Calculated properties

| crystal | space group | functional | remark | result | observed |
|---|---|---|---|---|---|
| beta-bismuth monoiodide | - | rev-vdW-DF2 | - | crystal density 6.88 g/cm^3; energy above the convex hull of competing phases 16 meV/atom | - |
| Ag1 Li1 Mg2 | P4/mmm | phonons alone in r²SCAN, at 300 K | - | electron mean free path λ at 300 K (r2SCAN) 18.6 nm | - |
| LiZnN | P63mc | DFT-HSE06 | - | theoretical smallest direct gap 1.34 eV | LiZnN (F-43m): band gap = 1.98 eV (photoacoustic spectroscopy) |
| In2 Mg3 N4 | P-3m1 | a fit to the RPA's screening (on r²SCAN's bands) | - | screening wavenumber 1.30 Å⁻¹ | - |
| Rb2AgSbCl6 | Fm-3m | r²SCAN+rVV10 | - | theoretical band-gap energy 1.53 eV | - |
| 4H-lead iodide | - | r²SCAN+rVV10 | - | magnetic moment per atom 0.00 μB/atom | - |
| As2 Ga1 K2 | Pnma | r²SCAN+rVV10 | - | ΔEf -0.62 eV/atom | - |
| Pd1 Sr1 | Pm-3m | DFT-PBE | - | crystal density 6.17 g/cm^3; energy above the convex hull of competing phases 65 meV/atom; cohesive energy Ec 3.20 eV/atom; DOS at EF 0.36 per eV per atom | - |
| InZrS2 | R3m | DFT-r2SCAN | - | smallest principal value of ħω_p 1.68 eV; flat-surface solar absorptance 55 %; −Re(ε)/Im(ε) at a wavelength of 633 nm 0.00; power reflection coefficient at 633 nm 15 %; visible light transmittance of a film 10 nm thick 64 %; 633 nm reflectivity contrast between light polarizations 16 points | - |
| Th3 Y1 | R-3m | DFT-PBEsol | - | ΔEf 0.02 eV/atom | - |
| NaB6 | Pm-3m | PBEsol with the coupling to phonons | - | Sommerfeld coefficient 3.12 mJ/(mol K²) | - |
| Ca1 Ga1 Tl1 | P-6m2 | DFT-r2SCAN | - | crystal density 7.07 g/cm^3; cohesive energy Ec 2.80 eV/atom; DOS at EF 0.125 per eV per atom | - |
| O3-lithium iron(III) oxide | - | derived from harmonic phonons (r²SCAN+U, with PBE+U's Born charges) | - | r2SCAN+U lattice heat capacity per unit volume at 298 K in the harmonic approximation 3.52 MJ/(m³·K) | - |
| Be1 Cl12 Li4 Tl2 | P1 | r²SCAN+rVV10 | without LO-TO splitting | highest-frequency Γ mode without LO–TO splitting 520 1/cm | - |
| Ga1 Hf2 Ta5 | P4/mmm | anisotropic Eliashberg theory in PBEsol | - | superconducting critical temperature Tc (anisotropic Migdal–Eliashberg) 7.8 K | - |
| Li1 P1 Sn1 | R-3m | HSE06 with spin-orbit coupling | - | E_inv (HSE06, negative for inverted bands) 0.15 eV; SOC-included electronic gap at the HSE06 level 0.00 eV; HSE06 topological band gap 0.00 eV | - |